DFT results

compound & symmetry & case & method & remark & ω$_{max}$(Γ) [cm^-1] & measured \\
\hline
1T-Se$_2$Ti & P$\bar{3}$m1, No. 164 & +3.6% uniaxial strain along [11-20] & rVV10 & without LO-TO splitting & 272 & - \\
InAl5AsSb5 & P3m1 & +1.5% biaxial strain in the (11-20) plane & HSE06 hybrid DFT & without LO-TO splitting & 352 & - \\
Al$_2$SSn & I$\bar{4}$2d, No. 122 & - & r2SCAN meta-GGA & without LO-TO splitting & 352 & - \\
CuAg3Si2Se6 & P1 & at 1 GPa & r2SCAN meta-GGA & without LO-TO splitting & 460 & - \\
α-cristobalite O$_2$Si & P4$_3$2$_1$2, No. 96 & - & DFT (PBEsol) & without LO-TO splitting & 1185 & highest zone-centre phonon 1196 cm⁻¹ (powder, infrared spectroscopy) \\
AgTlSe2 & R-3m & +1.2% biaxial strain in the (11-20) plane & r2SCAN meta-GGA & without LO-TO splitting & 117 & - \\
Hg$_3$Se$_7$Zn$_4$ & R3, No. 146 & on the lattice of Cd3Zn4Se7 & DFT (PBEsol) & without LO-TO splitting & 218 & - \\
O$_3$Te & R$\bar{3}$c, No. 167 & +3% uniaxial strain along [0001], other dimensions held & DFT (PBEsol) & without LO-TO splitting & 759 & - \\
LuN$_2$OTa & Pmc2$_1$, No. 26 & on the lattice of LaTaN2O & MACE-MPA-0 (machine-learned potential) & without LO-TO splitting & 894 & - \\
CaLaPd & Cmcm, No. 63 & - & SevenNet-l3i5 (machine-learned potential) & without LO-TO splitting & 154 & - \\
chalcopyrite As$_2$CdSn & I$\bar{4}$2d, No. 122 & +1% uniaxial strain along [110] & DFT-LDA & without LO-TO splitting & 226 & - \\
BaGe$_4$P$_4$Sr & P2/m, No. 10 & - & r²SCAN+rVV10 & without LO-TO splitting & 310 & - \\
BaZnCO3F2 & P63/m & - & r²SCAN+D4 & without LO-TO splitting & 1464 & - \\
Ge$_5$La & Immm, No. 71 & - & DFT-LDA & without LO-TO splitting & 213 & - \\
Mg$_3$N$_3$Ta & Cmcm, No. 63 & -2% biaxial strain in the (100) plane & MACE-MPA-0 (machine-learned potential) & without LO-TO splitting & 789 & - \\
hexagonal HgO & - & +4.5% biaxial strain in the (11-20) plane & HSE06+D3(BJ) & without LO-TO splitting & 653 & - \\
HfO$_8$TiW$_2$ & Cmmm, No. 65 & - & r2SCAN meta-GGA & without LO-TO splitting & 785 & - \\
AlAuMnRu & F$\bar{4}$3m, No. 216 & - & AM05 & without LO-TO splitting & 284 & - \\
Mn2CSb & P63/mmc, No. 194 & - & SevenNet-0 (machine-learned potential) & doubtful: it relaxed to a cell whose proportions differ from the given one's by over 8%; without LO-TO splitting & 459 & - \\
2H-AlN & - & +3.38% shear strain between [0001] and [11-20] & r²SCAN+D3(BJ) & without LO-TO splitting & 748 & AlN (F-43m): highest zone-centre phonon 646 cm⁻¹ (film, infrared spectroscopic ellipsometry) \\
Co$_2$GaGeSr$_2$ & P4mm, No. 99 & - & DFT (PBEsol) & without LO-TO splitting & 278 & - \\
Al$_3$B$_2$Ga$_3$Sb$_8$ & R3m, No. 160 & - & r2SCAN meta-GGA & without LO-TO splitting & 565 & - \\
CuIn$_3$Sb$_2$Te$_2$ & P$\bar{4}$m2, No. 115 & -2% uniaxial strain along [100] & PET-OMAD-S (machine-learned potential) & without LO-TO splitting & 185 & - \\
ordered TiSi$_{0.5}$Sn$_{0.5}$ & I$\bar{4}$m2, No. 119 & on the lattice of Ti2AlSn & DFT (PBEsol) & without LO-TO splitting & 278 & - \\
cubic SZn & - & - & r2SCAN meta-GGA & without LO-TO splitting & 273 & highest zone-centre phonon 276.9 cm⁻¹ (inelastic neutron scattering at room temperature) \\
CuIn$_4$Ir & P4/mmm, No. 123 & - & DFT (PBEsol) & without LO-TO splitting & 175 & - \\
Ba$_2$LaO$_6$Ta & C2/m, No. 12 & - & r2SCAN meta-GGA & without LO-TO splitting & 784 & - \\
BeS$_3$Te$_2$Zn$_4$ & R3m, No. 160 & - & r2SCAN meta-GGA & without LO-TO splitting & 509 & - \\
C$_2$Eu & I4/mmm, No. 139 & +3% biaxial strain in the (001) plane & PET-OMat-S (machine-learned potential) & without LO-TO splitting & 1762 & unstrained C2Eu (C2/c): highest zone-centre phonon 1837 cm⁻¹ (powder, Raman) \\
As$_2$Se$_3$ & P$\bar{3}$m1, No. 164 & +2.4% biaxial strain in the (0001) plane, other dimensions held & rev-vdW-DF2 & without LO-TO splitting & 234 & - \\
BaO$_3$Pd & R$\bar{3}$, No. 148 & - & PET-OMat-S (machine-learned potential) & without LO-TO splitting & 607 & - \\
CaAl2S4 & R-3m & - & MACE-MPA-0+D3(BJ) (machine-learned potential) & without LO-TO splitting & 588 & - \\